Computed values

Crystal, Symmetry, Case, experimental value, Method, Calculated Eg (direct) [eV]
H2CdO2, Cm, +1% uniaxial strain along [100], -, HSE06@PBE, 3.310
Ca3AsSb, Pmm2, +1% biaxial strain in the (001) plane, -, GW (G₀W₀@PBE), 1.617
Al4PAs3, Amm2, +3.6% shear strain between [001] and [010], -, PBEsol, 1.149
Al2PAs, P3m1, -, -, HSE06@PBE, 2.923
LaZrTaO₆, "P312, trigonal", -, -, r²SCAN, 4.699
GaAlO3, R3, -, "GaAlO3 (alloy, R-3c): band gap = 6.45 eV (film, XPS energy-loss onset)", HSE06@PBE, 5.812
InGa₂AlP₄, "Amm2, orthorhombic", -, -, HSE06@PBE, 2.141
SrBaZr₂O₆, "Pmm2, orthorhombic", -, -, HSE06@PBE, 5.446